With vdW-DF2, we obtain for Nb2V2C3N in #166 a calculated band gap of 0.0 eV. Calculations on C3H5N3O4 in #9 (P = 3 GPa) with rVV10 yield a calculated band gap of 3.3 eV. Calculations on the bismuth indium telluride BiInTe3 in #160 with HSE06+D3 yield a calculated band gap of 0.5 eV. Calculations on the beryllium mercury zinc telluride Be2HgZn2Te5 in #119 with HSE06 yield a calculated band gap of 2.0 eV. With DSH, we obtain for Mg3MoN4 in Pmn21 (+1.5% biaxial strain in the (010) plane, other dimensions held) a calculated band gap of 5.0 eV. Calculations on C3S8 in #2 (P = 1.5 GPa) with r²SCAN+rVV10 yield a calculated band gap of 1.3 eV. With HSE06, we obtain for TlAt (thallium astatide) in #225 a calculated band gap of 2.3 eV. Calculations on kawazulite (Bi2Te2Se) (+1.5% strain applied along the [1-100] axis) with DD-r²SCANH yield a calculated band gap of 0.6 eV. In the lab, unstrained Bi2Te2Se (R-3m) shows a band gap of 0.3 eV. Calculations on the Mg-Cd-Au-Cu compound Mg2Cd3AuCu2 in #21 with HSE06 yield a calculated band gap of 0.0 eV. With PBEsol, we obtain for chalcopyrite copper gallium diselenide in #122 (+1.6% (110) biaxial strain, out-of-plane dimension fixed) (remark: doubtful: the gap is so narrow that the bands may be crossed or inverted) a calculated band gap of 0.0 eV. When unstrained CuGaSe2 (chalcopyrite, I-42d) is measured, the band gap is 1.67 eV. Calculations on Sn4SeS3 in Pm (-2.4% biaxial strain in the (010) plane) with HSE06 yield a calculated band gap of 0.8 eV. In experiments on SnS0.75Se0.25 (alloy, orthorhombic, Pnma), the smallest direct gap is 1.2 eV (film, UV-Vis transmission). With GW (G0W0 from PBE), we obtain for KO (potassium peroxide) in #194 a calculated band gap of 5.1 eV. Calculations on the nickel cadmium fluoride NiCdF6 in #148 (-2% strain applied along the [0001] axis) with r2SCAN yield a calculated band gap of 2.0 eV. With PBEsol, we obtain for the nickel molybdenum silicide NiMo2Si2 in #12 (+2% strain applied along the [001] axis) a calculated band gap of 0.0 eV. With r2SCAN, we obtain for CsICl6 in R-3 (-4.5% biaxial strain in the (0001) plane, other dimensions held) a calculated band gap of 2.6 eV. Calculations on FeTlO3 in R-3 (+2.25% shear strain between [1-100] and [11-20]) with HSE06 yield a calculated band gap of 0.0 eV. Calculations on the Ni-Ag-Cu-Al compound Ni2AgCuAl6 in #156 (+4.5% shear, axes [0001] and [11-20]) with TASK yield a calculated band gap of 0.0 eV. Calculations on La5BiSe4 in I4/m with HSE06 yield a calculated band gap of 0.0 eV. Calculations on the Co-Pt-Pd compound Co2PtPd in #123 (spin polarization neglected) with r²SCAN-L yield a calculated band gap of 0.0 eV. With HSE06, we obtain for ordered Mg0.25Hg0.25Zn0.5Te0.25Se0.75 in #8 ((001) plane strained biaxially by -1.5%) a calculated band gap of 1.7 eV. Calculations on the Mg-Gd-Pt compound Mg2GdPt9 in #166 with MS-B86bl yield a calculated band gap of 0.0 eV. Calculations on MnTeS2 in #166 ((0001) plane strained biaxially by -2%) with HSE06 yield a calculated band gap of 0.0 eV. With CAM-B3LYP, we obtain for lakargiite (calcium zirconate) (+0.8% strain applied along the [010] axis) a calculated band gap of 8.9 eV. Calculations on the magnesium lanthanum niobium oxide Mg2LaNbO6 in #12 with GW (G0W0 from r²SCAN) yield a calculated band gap of 4.5 eV.